First-principles data

Task: estimate the r2SCAN+U result for SrBe2MnF8 (C2/m, monoclinic).
Answer: E_above_hull 38 meV atom⁻¹ and density 3.31 g/cm³

Task: estimate the r2SCAN+U result for AgCu6VMo5O24 (P1, triclinic).
Answer: net magnetic moment μ 0.1 Bohr magnetons per atom

Q: What does DFT (r2SCAN) give for LaOs2Si2 (I4/mmm, tetragonal)?
A: The mean Bader charge on lanthanum atoms is 1.61 e, the mean Bader charge on osmium atoms is -1.43 e and the mean Bader charge on silicon atoms is 0.63 e.

Task: estimate the r2SCAN+rVV10 result for C19H20O4 (P1, triclinic).
Answer: carbon 2p occupation number per atom 2.8, mean energy of the filled carbon 2p states measured from the valence band edge -4.54 eV, hydrogen 1s occupation number per atom 0.7, mean energy of the filled hydrogen 1s states measured from the valence band edge -4.94 eV, oxygen 2p occupation number per atom 4.5 and mean energy of the filled oxygen 2p states measured from the valence band edge -4.02 eV

Q: What does DFT (r2SCAN) give for Ba2Au6ZnBi (C2/m, monoclinic)?
A: The bismuth 6s occupation number per atom is 1.9, the occupied Bi 6s band center relative to the Fermi level is -11.00 eV, the bismuth 6p occupation number per atom is 4.0 and the occupied Bi 6p band center relative to the Fermi level is -2.80 eV.

Task: estimate the r2SCAN+U shifted to the HSE06 gap result for CaMn2O4 (P21/m).
Answer: refractive index (589 nm, 30° from c) 1.93, refractive index along the b axis at 589 nm 1.99 and RI at 589 nm (vibration direction 36° from a) 2.21
Experiment gives CaMn2O4 (marokite, Pbcm) a refractive index of 2.42 (single crystal, at 589 nm, middle principal value, approximate value).

Task: estimate the hybrid DFT (HSE06) result for PrYbSe3 (Cmcm) (remark: 4f moments left out).
Answer: largest unsigned sphere-projected magnetic moment among ytterbium sites 0.95 μB

Task: estimate the r2SCAN+rVV10 result for C13H8N4S4 (C2/c, monoclinic).
Answer: b-axis hole effective mass 6.0 m0, mh* (16° from c*) 7.3 m0 and m* of holes at 16° from the a-axis 8.3 m0

Task: estimate the DFT (r2SCAN) result for Mg2PdO4 (Imma, orthorhombic).
Answer: splitting of the top two valence bands 0.40 eV

Q: What does DFT (r2SCAN) give for the 119Sn Mössbauer spectrum of Zr2AgSn (P4/mmm, tetragonal)?
A: The Sn isomer shift relative to CaSnO3 or SnO2 is 1.69 mm/s, the quadrupolar splitting for Sn is 0.87 mm/s, the EFG Vzz (Sn) is -10.6 ×10²¹ V/m² and the quadrupole asymmetry parameter for tin is 0.00.

Task: estimate the r2SCAN+U+rVV10 result for MgV8O20 (Pm, monoclinic).
Answer: average volume of magnesium atoms by Bader partitioning 5.1 Å^3, average volume of vanadium atoms by Bader partitioning 6.9 Å^3 and average volume of oxygen atoms by Bader partitioning 14.5 Å^3

Q: What does DFT (r2SCAN) give for HfNiP2 (P4/nmm, tetragonal)?
A: The ε2^inter(3 eV) is 16 and the ε2^inter(5 eV) is 9.6.

Task: estimate the DFT (r2SCAN) result for Zr3Ti2Rh3 (Immm, orthorhombic).
Answer: shortest Ti–Rh distance 2.76 Å and shortest Zr–Rh distance 2.80 Å

Task: estimate the r2SCAN+rVV10 result for SrSbAs (P21/m).
Answer: formation energy -0.9 eV/atom

Task: estimate the hybrid DFT (HSE06) result for Sr2CaMoO6 (Pmmn, orthorhombic).
Answer: calculated band gap Eg 3.4 eV
Experimentally, Sr2CaMoO6 (P21/c) has an optical gap of 2.7 eV (at room temperature, from the onset of optical absorption).

Q: What does DFT (r2SCAN) give for V4GaSn (P4/mmm, tetragonal)?
A: The absorption cross section per particle volume (C_abs/V) for a small sphere immersed in water, 400 to 700 nm is 7.8 μm²/μm³ and the absorption cross section per particle volume (C_abs/V) for a small sphere immersed in water, 700 to 1350 nm is 2.2 μm²/μm³.

Q: What does DFT (r2SCAN) give for Rh4IrGa5 (P4/mmm, tetragonal)?
A: The bare Drude plasma energy is 4.86 eV, the lowest principal unscreened plasma frequency is 4.53 eV, the lowest plasmon excitation energy is 19.53 eV, the absorptance averaged over the solar spectrum in the opaque limit is 47 %, the daylight transmission at 10 nm thickness is 27 % and the spectral width of the hyperbolic regime is 0.00 eV.

Task: estimate the DFT (r2SCAN) result for NaBa3RuO6 (R-3c).
Answer: barium 5p occupation number per atom 5.8, mean energy of the filled barium 5p states measured from the valence band edge -11.14 eV, ruthenium 4d occupation number per atom 5.6, mean energy of the filled ruthenium 4d states measured from the valence band edge -3.79 eV, oxygen 2p occupation number per atom 5.2 and mean energy of the filled oxygen 2p states measured from the valence band edge -2.06 eV

Q: What does r2SCAN shifted to the HSE06 gap + SOC give for Bi2AlSe4Br (C2/m)?
A: The refractive index (589 nm, 6° from c) is 3.75, the index of refraction at 589 nm approximately perpendicular to the bc-plane is 4.19 and the refractive index along the b axis at 589 nm is 4.37.

Q: What does hybrid DFT (HSE06) give for Cs2HgPu3O12 (C2/m)?
A: The calculated band gap Eg is 2.4 eV.

Task: estimate the DFT (r2SCAN) result for Nb12MnAl3 (Pmmm, orthorhombic).
Answer: net magnetic moment μ 0.0 Bohr magnetons per atom

Task: estimate the r2SCAN+rVV10 result for the 121Sb Mössbauer spectrum of La10Sb3Te3 (P-62m, hexagonal).
Answer: isomeric shift of Sb referred to InSb 1.34 mm/s, Sb Mössbauer quadrupole coupling constant e²qQ -2.09 mm/s, EFG Vzz (Sb) 4.76 ×10²¹ V/m² and quadrupole asymmetry parameter for antimony 0.75

Q: What does DFT (r2SCAN) give for RhPt9Zn2 (P4/mmm, tetragonal)?
A: The DOS(EF) is 0.85 per eV per atom.

Task: estimate the DFT (r2SCAN) result for Sr2RhPt3Ga4 (P-4m2, tetragonal).
Answer: bare Drude plasma energy 4.08 eV, lowest principal unscreened plasma frequency 3.31 eV, lowest plasmon excitation energy 12.93 eV, quasi-static Q_LSPR (−ε1/ε2) at 633 nm 0.43, absorptance averaged over the solar spectrum in the opaque limit 36 % and daylight transmission at 10 nm thickness 29 %